Simulation summary

Crystal	Space group	Method	Result	measured
NbBO4	I41/amd	G0W0@r²SCAN (with r²SCAN's spin-orbit coupling added)	calculated least direct gap by G0W0 with spin-orbit coupling 4.35 eV; calculated excess of the least direct gap over the band gap by G0W0 with spin-orbit coupling 0.00 eV	-
Ti5FeSb2	#140	DFT-r2SCAN	volume 17 Å³ per atom	volume = 17.76 Å³/atom (diffraction)